Compound & Space group & Case & Functional & Remark & Calculated bandgap [eV] & experiment \\
\hline
B1 LaBi & - & - & r2SCAN & - & 0.00 & band gap 0 eV (NaCl type, a metal, no gap) \\
Cu2B2S3Se & No. 1 & - & vdW-DF3-opt2 & - & 1.53 & - \\
wurtzite MgSe & P63mc & -2.25% uniaxial strain along [1-100] & HSE06@PBE & - & 3.59 & unstrained MgSe (zinc blende, F-43m): band gap 4.05 eV (300 K) \\
Ti2ZrMoSe8 & C2/m & +1.5% biaxial strain in the (100) plane & HSE06 & - & 0.00 & - \\
AuPbTeF & No. 129 & - & HSE06 & - & 0.95 & - \\
Nb3Ru5Ni4 & No. 47 & - & HSE06 & - & 0.00 & - \\
CsRb2Ag3As2 & R-3m & -1.5% biaxial strain in the (0001) plane & vdW-DF-cx & - & 1.39 & - \\
cubic perovskite CsMgF3 & - & - & HSE06 & - & 9.01 & - \\
KAuPSe3 & No. 12 & +2.4% axial strain in the [100] direction & ωB97X & - & 6.51 & unstrained KAuPSe3 (C2/m): band gap 1.93 eV (powder, 295 K, diffuse reflectance absorption edge) \\
Sr2CoB2O6 & No. 12 & under biaxial strain of +3% in the (001) plane, other dimensions fixed & BEEF-vdW & doubtful: the run may have ended in a false, metastable or unconverged electronic or spin state & 0.00 & unstrained Sr2CoB2O6 (C2/m): band gap 3.5 eV (powder, UV-vis diffuse reflectance) \\
monoclinic benzene (C6H6) & - & at p = 3 GPa & LDA & - & 3.63 & - \\
W2TiMoSe8 & No. 156 & - & HSE12s & doubtful: the gap is so narrow that the bands may be crossed or inverted & 0.13 & - \\